First-principles data

monoclinic HgPtSeS [Cm] was studied in hybrid DFT (HSE06), where its calculated minimum direct band gap equals 2.35 eV, its mass density equals 8.28 g/cc and its formation energy ΔEcp relative to the most competing phases equals 78 meV/atom.
cubic LiBi2 [Fm-3m] was studied in phonons alone in PBEsol, at 300 K, where its 300 K mean free path of conduction electrons equals 5.4 nm.
Within DFT (r2SCAN), cubic RhAsTe [P213] is found to have an electronic contribution to the dielectric constant of 22.02, a wavenumber of the lowest optical phonon at the Γ point of 106 1/cm and a highest optical phonon frequency for q → 0 including the nonanalytic term of 264 1/cm.
Within HSE06 with spin-orbit coupling, tetragonal Ag2BrCl [P4mm] is found to have a difference between the direct and fundamental band gaps (HSE06+SOC) of 0.53 eV and a SOC-induced band gap narrowing (HSE06) of 0.07 eV.
Within r2SCAN+rVV10, orthorhombic CsGeI3 [Pmn21] is found to have a V/N of 42.1 Å³/atom. Experiment gives CsGeI3 (R3m) a volume of 42.79 Å³/atom (293 K, diffraction).
Within DFT (r2SCAN), triclinic YAg2ScF12 [P-1] is found to have a calculated minimum direct band gap of 1.55 eV.
tetragonal La2Au2Cd [P4/mbm] was studied in anisotropic Eliashberg theory in r2SCAN, where its Tc (anisotropic Eliashberg, r2SCAN) equals 1.3 K.
monoclinic IrNbO2Cl4 [C2/m] was studied in r2SCAN+rVV10, where its E_form equals -1.42 eV per atom.
Within hybrid DFT (HSE06), trigonal Th2N2S [P-3m1] is found to have a V/N of 19.2 Å³/atom.
monoclinic TlScGa2O6 [Cm] was studied in DD-r2SCANH with spin-orbit coupling, where its DD-r²SCANH direct–fundamental gap difference Eg,dir − Eg equals 0.01 eV.
Within isotropic Eliashberg theory in PBEsol, hexagonal Sc3BeAl3Ge2 [P-62m] is found to have a superconducting Tc within the isotropic approximation to Eliashberg theory of 0.0 K.
Within r2SCAN+rVV10, rhombohedral K2Na2SrP2 [R-3m] is found to have a V/N of 27.1 Å³/atom.